Computed values

| compound | symmetry | functional | volume V after geometry optimisation with a machine-learned force field [Å^3/atom] | MLFF-predicted E$_{form}$ after MLFF relaxation [eV per atom] | ML-potential decomposition energy (negative if stable, all structures relaxed with the same potential) [meV atom⁻¹] | expt. |
|---|---|---|---|---|---|---|
| Zn3B4Sb5 | P1 | the learned potential PET-MAD, at its own relaxed structure and not DFT's | 19.54 | 0.039 | 102 | - |
| rhombohedral Ga | No. 166 | the learned potential PET-MAD, at its own relaxed structure and not DFT's | 19.09 | 0.064 | 64 | Ga (Cmcm): volume = 18.63 Å³/atom (220 K, diffraction) |
| orthorhombic AlSr | No. 63 | the learned potential PET-MAD, at its own relaxed structure and not DFT's | 33.48 | -0.226 | 36 | - |
| monoclinic ScSe$_2$ | No. 14 | the learned potential PET-MAD, at its own relaxed structure and not DFT's | 20.51 | -1.463 | 186 | - |
| trigonal Ga$_2$In | No. 164 | the learned potential PET-MAD, at its own relaxed structure and not DFT's | 22.22 | 0.087 | 87 | - |
| hexagonal Pd$_2$Lu | No. 176 | the learned potential PET-MAD, at its own relaxed structure and not DFT's | 18.22 | -0.800 | 173 | - |
| trigonal Al$_2$BeGe$_2$As$_4$ | No. 156 | the learned potential PET-MAD, at its own relaxed structure and not DFT's | 20.24 | -0.085 | 291 | - |
| NbAuSn2 | P3121 | the learned potential PET-MAD, at its own relaxed structure and not DFT's | 21.21 | -0.160 | -15 | - |